Simulation summary

PBEsol gives GaAlCa6O2 [Fm-3m, No. 225] a mean atomic volume of 22 Å³ per atom. r2SCAN predicts that Ga8Ni3CoBa4 [Cm, No. 8] has a mean atomic volume of 22 Å³ per atom. PET-OMat-S (machine-learned potential) predicts that Pt2Co2Fe3Mn3 [P4mm, No. 99] has a shear modulus (VRH average) of 60.86 GPa, a polycrystalline Young's modulus (Hill) of 163.7 GPa, an elastic tensor component C11 of 216.2 GPa, an elastic tensor component C12 of 132.2 GPa, an elastic tensor component C13 of 169.6 GPa and an elastic tensor component C33 of 222.1 GPa. PBEsol gives NiRbO6I [P312, No. 149] (under 1.5 GPa) an average electron effective mass of 2.74 mₑ. r2SCAN predicts that Sn2Ca3O7 [I4/mmm, No. 139] has a hole conductivity effective mass (directional harmonic mean) of 1.224 mₑ. mBJ predicts that InSc4YN6 [P2/m, No. 10] (lattice fixed to that of YSc4GaN6) has a theoretical electronic band gap of 1.5 eV. HSE12 gives Ni4TiS4 [I-42m, No. 121] an electronic density of states near the Fermi level (within about 0.2 eV) of 0.419 states/eV per atom. GFN1-xTB (tight binding) predicts that AlGaIn2N4 [Imm2, No. 44] ((001) in-plane biaxial strain of +1%) has a mean atomic volume of 15 Å³ per atom. SevenNet-0 (machine-learned potential) predicts that C15 Fe2Zr (ε_biax = -1.5% in the (001) plane, all other strains zero) has a strain energy of 6.910 meV/atom and a mean in-plane stress (negative in compression) of -5.260 GPa. r2SCAN predicts that CoAgCs2Cl6 [P-3m1, No. 164] (remark: doubtful) has a hole conductivity effective mass (directional harmonic mean) of 4.206 mₑ. rVV10 predicts that SiS2 [P42/nmc, No. 137] has an elastic tensor component C33 of 33.08 GPa, an elastic tensor component C44 of 10.71 GPa and a ν_VRH of 0.267. Experimentally, InBi (P4/nmm) has a volume of 29.88 Å³/atom (diffraction). PET-MAD-S 1.6 (machine-learned potential) predicts that InBi [P4/nmm] (remark: doubtful: it relaxed to a cell whose proportions differ from the given one's by over 8%) has a mean atomic volume of 32 Å³ per atom. r2SCAN gives MgZnO2 [Cm] (+1.6% biaxial strain in the (001) plane) a strain energy of 3.503 meV/atom and a mean in-plane stress (negative in compression) of 2.974 GPa. r2SCAN predicts that YPdGeSi [Cmcm] (on the lattice of YNiGeSi) has an electronic density of states near the Fermi level (within about 0.2 eV) of 0.300 states/eV per atom. Experiment gives CrB2 (P6/mmm) a volume of 7.82 Å³/atom (diffraction). rVV10 gives AlB2-type CrB2 [P6/mmm, No. 191] a mean atomic volume of 8 Å³ per atom. v2-sregTM gives PtRu7W2 [P3m1, No. 156] an electronic density of states near the Fermi level (within about 0.2 eV) of 0.856 states/eV per atom. LDA gives NiMg3 [Pm-3m] a mean atomic volume of 16 Å³ per atom. r2SCAN gives BiSb3Te6 [C2/c, No. 15] (remark: doubtful: it includes the strain energy of another functional's geometry) an E − E(Imm2 ordering) of 4.514 meV/atom. vdW-DF2 gives HgAu2SiSe4 [I-42m, No. 121] a ΔHf of -0.1 eV per atom. r2SCAN+rVV10 gives SbGaO3 [Cm, No. 8] (remark: doubtful) a hole conductivity effective mass (directional harmonic mean) of 1.425 mₑ. GW (G₀W₀@PBE) gives Al3InP3Sb [Pmm2, No. 25] (uniaxially strained by +1% along [001]) a theoretical min. direct gap of 1.554 eV. MACE-MPA-0 (machine-learned potential) predicts that IrRh2Fe3Cu2 [Fmmm] has a ΔHf of 0.0 eV per atom. Experimentally, PbO (P4/nmm) has a volume of 19.65 Å³/atom (30 K, diffraction). r2SCAN+rVV10 predicts that PbO [F-43m, No. 216] has a mean atomic volume of 22 Å³ per atom. PBEsol predicts that Cu5Ta3 [Cmmm, No. 65] has an electronic density of states near the Fermi level (within about 0.2 eV) of 0.789 states/eV per atom.